Calculated properties

Compound; Symmetry; Case; Theory; Remark; Result; measured
Nb2TaV3; R-3m, no. 166; -; r2SCAN+D3(BJ)-ATM; -; "mean density of states in a window of roughly ±0.4 eV centred on EF 1.204 states/eV per atom; alloy formation enthalpy from the Fd-3m parent compounds NbV2 and NbTa2 9.377 meV/atom"; -
KSnH; Ama2, no. 40; biaxial ε∥ = -1%, (001) plane; PET-OMAD-S (machine-learned potential); -; mean atomic volume 26.3 Å³ per atom; -
KNaCa2Br6; R3, no. 146; -; r2SCAN meta-GGA; -; me* 0.36 mₑ; -
Zn4InGaO7; P63/mmc, no. 194; biaxial ε∥ = +2.4%, (0001) plane; DD-r2SCANH; -; computed band-gap energy 3.65 eV; Zn4InGaO7 (amorphous): optical gap = 2.85 eV (298 K, nominal target composition, film Zn content differs, Tauc plot)
LaGaSe2; Pmn21, no. 31; -; GGA-PBEsol; -; "directionally averaged hole effective mass (harmonic mean) 0.303 mₑ; polycrystalline shear modulus in the Voigt-Reuss-Hill approximation 38.00 GPa; Young's modulus (Voigt–Reuss–Hill average) 95.02 GPa; Poisson's ratio (Voigt–Reuss–Hill average) 0.250; longitudinal sound speed in the polycrystalline material 4.235 km s⁻¹"; -
BaMgZn2Ga2; P-3m1; -; HSE06 hybrid DFT; -; frequency of the lowest Γ-point optical mode (negative values denote imaginary frequencies) 53.52 cm-1; -
VFeSb; P63/mmc, no. 194; -; GGA-PBEsol; doubtful; net magnetic moment μ 0.18 μB/atom; -
Pd4SnBi; F-43m, no. 216; -; HISS; -; frequency of the lowest Γ-point optical mode (negative values denote imaginary frequencies) -97.37 cm-1; -
CuPt4; I4/m, no. 87; biaxial ε∥ = +0.8%, (001) plane; r2SCAN+SOC; -; "mean density of states in a window of roughly ±0.2 eV centred on EF 1.055 states/eV per atom; ΔE vs. the undeformed cell 1.017 meV/atom; avg. in-plane stress (+ = tension) 1.483 GPa"; -
TaNb2; Fd-3m; -; HSE06 hybrid DFT; -; computed band-gap energy 0.00 eV; -
PtAuIn2; P-3m1, no. 164; -; HSE06 hybrid DFT; -; bulk modulus 100 GPa; -
CuAlGaS3Br; Cm, no. 8; -; r2SCAN meta-GGA; -; "max. Γ phonon freq. (computed cell) 455.5 cm-1; alloy formation enthalpy from the Cm parent compounds CuGa2S3Br and CuAl2S3Br -3.443 meV/atom"; -
Sn6SiC; P3m1, no. 156; biaxial ε∥ = -0.75%, (0001) plane; GFN1-xTB (tight binding); without LO-TO splitting; highest-frequency Γ mode without LO–TO splitting 532 cm-1; -
Cs2Li4Br5Cl; I-42m, no. 121; -; HISS+SOC; -; computed band-gap energy 6.29 eV; -
AlBN2; Cm, no. 8; +1% biaxial strain parallel to (010), zero out-of-plane strain; rev-vdW-DF2; -; "mean nearest-neighbour distance 1.600 angstrom; minimum distance from Al to its nearest neighbors 1.880 angstrom; maximum distance from Al to its first-shell neighbors 2.147 angstrom"; -
SrIn2O4; Pnma, no. 62; -; PET-MAD-S 1.6+D3(BJ) (machine-learned potential); -; mean atomic volume 13.1 Å³ per atom; volume = 13.10 Å³/atom (diffraction)
In2AsN; P4/mmm, no. 123; at a pressure of 4 GPa; TASK; -; "mean density of states in a window of roughly ±0.2 eV centred on EF 0.356 states/eV per atom; average vF 5.168 10⁵ m/s"; -
SnS2; I-42d, no. 122; -; SevenNet-0 (machine-learned potential); -; ΔHf -0.31 eV/atom; SnS2 (P-3m1): formation enthalpy = -153.6 kJ/mol (298 K)
Cd2Hg2SeS2Te; Pm; +2% uniaxial strain along [010]; SevenNet-l3i5 (machine-learned potential); -; mean atomic volume 30.0 Å³ per atom; -
Na2CdI4; Cmmm; -; r2SCAN meta-GGA; -; "frequency of the lowest Γ-point optical mode (negative values denote imaginary frequencies) 38.80 cm-1; direction-averaged optical dielectric constant 3.572; isotropically averaged refractive index n(λ → ∞) 1.890"; -
AuAl6Si2; P-62m, no. 189; -; MS-B86bl; -; ΔHf -0.07 eV/atom; -
PbSnS2; Amm2; -; rVV10; -; ΔHf -0.63 eV/atom; -
Sr4MgS5; I4/mmm, no. 139; -; GGA-PBEsol; -; mean atomic volume 25.0 Å³ per atom; -
K3Ta2BiO9; P-3m1, no. 164; -; GGA-PBEsol; -; computed lowest direct band-gap energy E_dir 1.791 eV; -
211 MAX phase V2AlC; -; -1.5% biaxial strain parallel to (10-10), zero out-of-plane strain; r2SCAN+D3(BJ)-ATM; -; computed band-gap energy 0.00 eV; unstrained V2AlC (MAX phase, P63/mmc): band gap = 0 eV (a metal, no gap)
SnGeO4; Pmmm; +1.5% uniaxial strain along [100]; DD-r2SCANH; -; computed lowest direct band-gap energy E_dir 3.750 eV; -
MnGa; P213, no. 198; at a pressure of 10 GPa; HSE06 hybrid DFT; -; net magnetic moment μ 1.71 μB/atom; -
Al; Cmcm, no. 63; -; PET-OMAD-S (machine-learned potential); without LO-TO splitting; highest-frequency Γ mode without LO–TO splitting 344 cm-1; -
Cd3PbSn2S6; Pm; -; HSE06 hybrid DFT; -; computed band-gap energy 0.88 eV; -
Ba2Lu2O5; P4/mmm, no. 123; biaxial ε∥ = -3%, (001) plane; r2SCAN+D4; -; "direction-averaged optical dielectric constant 4.062; isotropically averaged refractive index n(λ → ∞) 2.015; Δn (ne − no) 0.025"; -
ScTaO4; C2/c, no. 15; biaxial ε∥ = -1.2%, (001) plane; HSE06 hybrid DFT; -; "maximum distance from Sc to its first-shell neighbors 2.400 angstrom; ε⊥ (normal to the (001) plane) 1.095 %"; -
Al4PAs2Sb; R3m, no. 160; -; GGA-PBEsol; -; "elastic tensor component C13 36.91 GPa; elastic tensor component C33 136.4 GPa; elastic tensor component C44 32.16 GPa; Poisson's ratio (Voigt–Reuss–Hill average) 0.272; empirically predicted hardness HV 5.603 GPa; longitudinal sound speed in the polycrystalline material 5.746 km s⁻¹"; -